- CaCoTi$_{2}$O$_{6}$ [R3]: r2SCAN+U formation energy per atom -2.96 eV/atom
- NbON (niobium oxynitride) [Pbca]: r2SCAN+rVV10 mean atomic volume 10.6 Å^3/atom [lab value: NbON (P21/c): volume = 10.65 Å³/atom (diffraction)]
- Sc$_{7}$B$_{8}$O$_{3}$ [R$\bar{3}$m]: r²SCAN net spin moment 0.00 μB/atom
- Mg$_{4}$CuAg$_{3}$Sb$_{4}$ [I$\bar{4}$c2]: HSE06 calculated energy gap 0.20 eV
- Cu$_{3}$Sc$_{2}$AlO$_{6}$ [P6$_{3}$/mcm]: r2SCAN+U mean atomic volume 11.8 Å^3/atom
- K$_{2}$NaLiSi$_{4}$ [P2$_{1}$/c], temperature: 300: Boltzmann equation in PET-MAD, on a structure that the potential relaxed and DFT didn't average lattice thermal conductivity at room temperature from the Boltzmann transport equation with a machine-learned potential 0.76 W/(m K), lattice thermal conductivity along the most conductive direction at room temperature from the Boltzmann transport equation with a machine-learned potential 0.82 W/(m K), min. principal κ$_{L}$ (300 K, BTE, MLIP) 0.65 W/(m K), ratio of maximum to minimum directional lattice thermal conductivity at room temperature from the Boltzmann transport equation with a machine learning interatomic potential 1.26, average lattice thermal conductivity without isotope scattering at room temperature from the Boltzmann transport equation with a machine-learned interatomic potential 0.76 W/(m K), mode-averaged relative phonon linewidth ⟨Γ/ω⟩ (MLFF + BTE, 300 K) 3.50 %
- ScTi$_{4}$N$_{4}$ [I4/m]: PBEsol net spin moment 0.00 μB/atom
- (110)-oriented LiBe$_{2}$BO$_{4}$ surface [I$\bar{4}$2m]: r²SCAN surface energy 1.25 J/m2